Calculated properties

[DFT-r2SCAN] wolframite TaInO₄ (001) surface in P2/c, No. 13, thickness t = 10.4 Å: computed energy band gap = 3.33 eV
[SCAN] Bi2O2S in I4/mmm, (100) surface, 7.6 Å film: computed energy band gap = 1.85 eV
[DFT-PBE] WTe2, sheet: computed energy band gap = 0.00 eV
[DFT-HSE06] TiSiO₄ in I4̄, No. 82: computed energy band gap = 5.81 eV
[rVV10] TaS₂ in R3̄m, No. 166: computed energy band gap = 0.00 eV
[DFT-PBE] CuAgS (010) surface in Cmcm, No. 63, thickness t = 13.7 Å: computed energy band gap = 0.45 eV; vs observed: bulk CuAgS (room-temperature orthorhombic (beta), Cmc21): band gap 0.9 eV (optical diffuse reflectance)
[HSE06@PBE] cubic Ca₂Si (111) surface, thickness t = 4.1 Å: computed energy band gap = 0.98 eV; vs observed: bulk Ca2Si (Pnma): band gap 0.9 eV (298 K, from conductivity slope or optical absorption edge, not stated which)
[DFT-r2SCAN] NiCoB in Fmmm, No. 69: computed energy band gap = 0.00 eV
[SCAN] BN, (10-10) film, about 9 Å thick: computed energy band gap = 4.23 eV
[DFT-r2SCAN] Cu₂Ni (111) surface in Fm3̄m, No. 225, thickness t = 19.0 Å: computed energy band gap = 0.00 eV
[GLLB-SC] BiLi₃ in P6₃/mmc, No. 194: computed energy band gap = 1.26 eV; vs observed: BiLi3 (Fm-3m): band gap 0.7 eV (thermal gap)
[PW91] In2ScGaO6 in R3: computed energy band gap = 2.33 eV
[DFT-PBEsol] AlAu (010) surface in P2₁/m, No. 11, thickness t = 3.5 Å: computed energy band gap = 0.00 eV; vs observed: bulk AlAu (monoclinic B31, P21/m): band gap 0 eV (metallic, no gap)
[HSE06@PBE] Ga2AlN3 in Imm2, (010) surface, 4.7 Å film: computed energy band gap = 2.50 eV; vs observed: Ga2AlN3 (alloy, P63mc): band gap 4.09 eV (film, photoluminescence peak)
[PBEsol+D3(BJ)] CdI2-type MgBr2 in P-3m1, sheet, 4 layers: computed energy band gap = 4.68 eV; vs observed: bulk MgBr2 (P-3m1): band gap 8.2 eV
[HSE06@PBE] ordered InSe₀.₅S₀.₅ in Pm, No. 6, sheet, 1L: computed energy band gap = 2.47 eV
[DFT-r2SCAN] ordered Sn₀.₅Si₀.₅O₂ in Cmmm, No. 65: computed energy band gap = 2.99 eV
[PBE+D3(BJ)] Sb₂Se₂Te in R3m, No. 160, sheet, 3 layers thick (remark: doubtful: the gap is so narrow that the bands may be crossed or inverted): computed energy band gap = 0.09 eV
[PBE0@PBE] ordered SnS₀.₅Se₁.₅ in P2₁/m, No. 11: computed energy band gap = 2.01 eV
[PBEsol0] Na4SiGeS4O2 in Cm: computed energy band gap = 4.33 eV
[DFT-PBE] AuRbBr₃ in C2/m, No. 12: computed energy band gap = 0.70 eV
[HSE03] Cd2TiSnO6 in R3: computed energy band gap = 3.49 eV
[DFT-PBEsol] AlSb in Cmcm, (110) surface, 12.5 Å film: computed energy band gap = 0.00 eV; vs observed: bulk AlSb (zincblende, F-43m): band gap 1.6 eV (0 K)
[DFT-PBEsol] Sn3GeF8 in C2: computed energy band gap = 3.19 eV